Compound	Symmetry	System	Method	Remark	Result	lab value
Po3Se4S2	P1	-	HSE06+D3(BJ)	-	enthalpy of formation -0.06 eV per atom	-
Ti2W3C2N3	P3m1	-	DFT-PBEsol	-	bulk modulus K 337 GPa	-
ordered Cd0.5Zn0.5Rh	Fm-3m	-	mBEEF	-	enthalpy of formation -0.13 eV per atom	-
3R-TaS2	R3m	-	MS-PBEl	-	density of states N(E) averaged over approximately E_F ± 0.2 eV 0.746 states/eV per atom; Fermi velocity averaged over the Fermi surface 2.710 10⁵ m/s	-
cinnabar (HgS)	-	-1.6% biaxial strain in the (11-20) plane	PBEsol+D3	-	E_strain 3.861 meV/atom; average of the two in-plane principal stresses (tension taken as positive) -1.938 GPa	-
Ca2NH	P-3m1	-	hybrid DFT (HSE06)	without LO-TO splitting	highest phonon wavenumber at q = 0 (without LO–TO splitting) 777 1/cm	-
HfTiSn	I4mm	-	DFT-PBEsol	-	atomic volume 19.5 Å3/atom	-
Hg3Zn3S5Se	P3m1	-	PET-OMAD-S (machine-learned potential)	without LO-TO splitting	highest phonon wavenumber at q = 0 (without LO–TO splitting) 325 1/cm	-
HfTaS3Se	P3m1	-	r2SCAN+rVV10	-	atomic volume 21.5 Å3/atom	-
La4O	Pm-3m	-2.4% biaxial strain in the (110) plane	DFT-PBEsol	-	atomic volume 25.6 Å3/atom	-
ordered PbSe0.5S0.25Te0.25	Cm	+2% uniaxial strain along [001], other dimensions held	DFT (r2SCAN)	without LO-TO splitting	highest phonon wavenumber at q = 0 (without LO–TO splitting) 170 1/cm	-
ordered Ta0.5Nb0.5Ru2Pt	I4/mmm	-	DFT-PBEsol	-	enthalpy of formation -0.44 eV per atom	-
Ti2TaAl	Fm-3m	-	rev-vdW-DF2	doubtful: it includes the strain energy of another functional's geometry	enthalpy of formation -0.17 eV per atom	-
Sr2TlIO6	R3	-	r2SCAN+D3(BJ)	without LO-TO splitting	highest phonon wavenumber at q = 0 (without LO–TO splitting) 676 1/cm	-
ordered Sn0.5Si2.5N4	Pm	-	PET-MAD-S 1.6 (machine-learned potential)	-	enthalpy of formation -0.96 eV per atom	-
MgVI3Br	C2/m	-	HSE06+D3(BJ)	-	Hill-averaged Poisson ratio 0.253	-
Cs2NaInH6	Fm-3m	at 4.5 GPa	PET-MAD-S 1.6 (machine-learned potential)	-	atomic volume 15.0 Å3/atom	-
InGaZnO4	R3m	-1.5% uniaxial strain along [11-20]	optB88-vdW	-	calculated band gap E_g 1.05 eV	unstrained InGaZnO4 (R-3m): band gap 3.5 eV (single crystal)
ScRhSe	F-43m	-	DFT-PBEsol	-	bulk modulus K 127 GPa	-
MnFe2Si	Fm-3m	-1.6% biaxial strain in the (110) plane	hybrid DFT (HSE06)	doubtful	lowest ω_opt(Γ) (< 0 if imaginary) -741.4 1/cm	-
ordered Mg0.75Zn0.25Se	I-42m	-	AK13	-	average high-frequency dielectric constant 4.042; orientationally averaged refractive index in the long-wavelength limit 2.010; birefringence n_∥ − n_⊥ relative to the optic axis 0.001	-
TiSiC2	P63mc	-1.5% biaxial strain in the (10-10) plane	DFT-PBEsol	-	E_strain 5.556 meV/atom; average of the two in-plane principal stresses (tension taken as positive) -5.036 GPa	-
LaYS2	R-3m	-	DFT-PBEsol	-	calculated band gap E_g 0.00 eV	-
ScCu4Cd	F-43m	-	DFT (r2SCAN)	-	atomic volume 14.2 Å3/atom	-
PbHgSSe	P3m1	-	PET-OMat-S (machine-learned potential)	-	atomic volume 29.5 Å3/atom	-
YRu6P4	P-6m2	-	DFT (r2SCAN)	-	electrical resistivity at 300 K 37.7 μΩ cm	-
KGaO2	I-42d	-	DFT-PBEsol	-	ε_s 9.0	-
ZnTe	F-43m	+1.5% shear strain between [110] and [001]	WC	-	E_strain 0.636 meV/atom; τ 0.482 GPa	-
hexagonal Pd2Ge	P-62m	-1% biaxial strain in the (0001) plane	DFT-PBEsol	-	lowest ω_opt(Γ) (< 0 if imaginary) 61.22 1/cm	-
Mg2HfZrN4	P2/m	-	MS1	-	calculated direct band gap 1.431 eV	-
NiAs-type IrSn	-	-	hybrid DFT (HSE06)	-	atomic volume 19.2 Å3/atom	volume 19.05 Å³/atom (diffraction)
ordered Mg0.4Cd0.6S0.4Te0.6	Imm2	-	hybrid DFT (HSE06)	-	electron band mass 0.17 m₀	-